First-principles data

TiSi2-type RuAl<sub>2</sub> was studied in r²SCAN, where its density equals 6.250 g/cm³, its mean distance to the nearest neighbour equals 2.569 Å, its lattice constant a equals 4.704 Å, its lattice constant b equals 7.977 Å, its lattice constant c equals 8.782 Å and its shortest distance from Ru to another atom equals 2.569 Å. In experiments on RuAl2 (Fddd), the density is 6.206 g/cm³ (X-ray) and a = 4.716, b = 8.011, c = 8.788 Å (powder, X-ray Rietveld refinement, on the paper's own axes).
Within r2SCAN+D3(BJ), RbZnAs (P6<sub>3</sub>/mmc) is found to have an energy of formation of -0.57 eV per atom.